First-principles data

At the CAM-B3LYP level, SrGeN2O8 in C2/m (remark: without LO-TO splitting) shows a maximum zone-center phonon frequency (no LO-TO splitting) of 1144 cm^-1.
According to r²SCAN, intermetallic Zn2CoSn in P63/mmc (remark: without LO-TO splitting) has a maximum zone-center phonon frequency (no LO-TO splitting) of 266 cm^-1.
At the GGA-PBEsol level, full-Heusler MnCo2Sn (+1.12% shear, axes [110] and [001]) (remark: without LO-TO splitting) shows a maximum zone-center phonon frequency (no LO-TO splitting) of 255 cm^-1.
At the r²SCAN level, Cs2PbBr4 (cesium lead bromide) in C2/m ((010) in-plane biaxial strain of +2%, no out-of-plane cell relaxation) (remark: without LO-TO splitting) shows a maximum zone-center phonon frequency (no LO-TO splitting) of 120 cm^-1.
According to GGA-PBEsol, PrNiC2 in Amm2 (remark: without LO-TO splitting) has a maximum zone-center phonon frequency (no LO-TO splitting) of 1295 cm^-1.
According to r²SCAN, K2PbZrTe4 (potassium lead zirconium telluride) in P2/m (remark: without LO-TO splitting) has a maximum zone-center phonon frequency (no LO-TO splitting) of 165 cm^-1.
At the SOGGA11 level, In3As2 (indium arsenide) in P-3m1 (remark: without LO-TO splitting) shows a maximum zone-center phonon frequency (no LO-TO splitting) of 158 cm^-1.
At the r²SCAN level, ZnTiF6 (zinc titanium fluoride) in Fm-3m (biaxial ε∥ = -1.5%, (001) plane) (remark: without LO-TO splitting) shows a maximum zone-center phonon frequency (no LO-TO splitting) of 708 cm^-1.
According to GGA-PBEsol, Y6InBiO2 (yttrium indium bismuth oxide) in Fm-3m (ε_[110] = +1%, uniaxial) (remark: without LO-TO splitting) has a maximum zone-center phonon frequency (no LO-TO splitting) of 384 cm^-1.
At the r²SCAN level, KAgAsCl6 in C2 (remark: without LO-TO splitting) shows a maximum zone-center phonon frequency (no LO-TO splitting) of 299 cm^-1.
According to PET-OMAD-S (machine-learned potential), Ca4SeTe3 in Cmmm (remark: without LO-TO splitting) has a maximum zone-center phonon frequency (no LO-TO splitting) of 239 cm^-1.
According to GGA-PBEsol, Ag2HgBr2I2 in P1 (biaxial ε∥ = -0.75%, (010) plane) (remark: without LO-TO splitting) has a maximum zone-center phonon frequency (no LO-TO splitting) of 148 cm^-1.
At the MACE-MPA-0 (machine-learned potential) level, Ta2WSiC4 in P3m1 (biaxial ε∥ = -0.8%, (0001) plane) (remark: without LO-TO splitting) shows a maximum zone-center phonon frequency (no LO-TO splitting) of 597 cm^-1.
According to LDA, hexagonal GeSb4Te7 in P-3m1 (ε_[11-20] = +1.5%, uniaxial) (remark: without LO-TO splitting) has a maximum zone-center phonon frequency (no LO-TO splitting) of 170 cm^-1.
According to MACE-MPA-0+D3(BJ) (machine-learned potential), TlIn3H4Te4 in P1 (remark: doubtful: it relaxed to a cell whose proportions differ from the given one's by over 8%; without LO-TO splitting) has a maximum zone-center phonon frequency (no LO-TO splitting) of 4123 cm^-1.
At the PBEsol+U level, HfZrCo2As2 (hafnium zirconium cobalt arsenide) in P-4m2 (lattice fixed to that of HfZrIr2As2) (remark: without LO-TO splitting) shows a maximum zone-center phonon frequency (no LO-TO splitting) of 199 cm^-1.
At the r²SCAN+D3(BJ) level, 2H-VTe2 (remark: without LO-TO splitting) shows a maximum zone-center phonon frequency (no LO-TO splitting) of 301 cm^-1.
According to PET-OMAD-S (machine-learned potential), Ca4SeS5 in Cm (remark: without LO-TO splitting) has a maximum zone-center phonon frequency (no LO-TO splitting) of 399 cm^-1.
According to GGA-PBEsol, monoclinic HfO2 (+4.5% shear, axes [100] and [010]) (remark: without LO-TO splitting) has a maximum zone-center phonon frequency (no LO-TO splitting) of 770 cm^-1. As measured, unstrained HfO2 (monoclinic, P21/c) has a highest zone-centre phonon of 774 cm⁻¹ (highest Raman-active mode, Raman spectroscopy).
According to GGA-PBEsol, Y3Pd2Cu in P4/mmm (remark: without LO-TO splitting) has a maximum zone-center phonon frequency (no LO-TO splitting) of 175 cm^-1.
According to rVV10, H2InF5 in P1 (remark: without LO-TO splitting) has a maximum zone-center phonon frequency (no LO-TO splitting) of 2759 cm^-1.
At the HSE level, VSb2 in I4/mcm (-3% biaxial strain in the (110) plane) (remark: without LO-TO splitting) shows a maximum zone-center phonon frequency (no LO-TO splitting) of 302 cm^-1.
At the GGA-PBEsol level, hexagonal Li3Sb (remark: without LO-TO splitting) shows a maximum zone-center phonon frequency (no LO-TO splitting) of 424 cm^-1.
According to r²SCAN, intermetallic CaIrSn in P4/nmm (remark: without LO-TO splitting) has a maximum zone-center phonon frequency (no LO-TO splitting) of 207 cm^-1.
According to GGA-PBEsol, BeCd3Se2Te2 in Cmm2 (remark: without LO-TO splitting) has a maximum zone-center phonon frequency (no LO-TO splitting) of 425 cm^-1.
At the PBE0 level, LaAlSe2 (lanthanum aluminum selenide) in P21 (remark: without LO-TO splitting) shows a maximum zone-center phonon frequency (no LO-TO splitting) of 331 cm^-1.
At the GGA-PBEsol level, B1 CsBr (remark: without LO-TO splitting) shows a maximum zone-center phonon frequency (no LO-TO splitting) of 73 cm^-1. When CsBr (Pm-3m) is measured, the highest zone-centre phonon is 76.39 cm⁻¹ (measured phonon dispersion).
At the GGA-PBEsol level, CaCoPtO6 (calcium cobalt platinum oxide) in P312 (remark: without LO-TO splitting) shows a maximum zone-center phonon frequency (no LO-TO splitting) of 653 cm^-1.
According to GGA-PBEsol, Cd3Zn2Se2Te3 in Imm2 (biaxial ε∥ = +1%, (010) plane) (remark: without LO-TO splitting) has a maximum zone-center phonon frequency (no LO-TO splitting) of 194 cm^-1.
According to PET-OMat-S (machine-learned potential), BaScSb (barium scandium antimonide) in P4/nmm (remark: without LO-TO splitting) has a maximum zone-center phonon frequency (no LO-TO splitting) of 204 cm^-1.
At the r²SCAN level, BaCaS2 in P63/mmc (remark: without LO-TO splitting) shows a maximum zone-center phonon frequency (no LO-TO splitting) of 311 cm^-1.
According to r²SCAN, intermetallic MoAu5 in Cmmm (remark: not the ground state; without LO-TO splitting) has a maximum zone-center phonon frequency (no LO-TO splitting) of 166 cm^-1.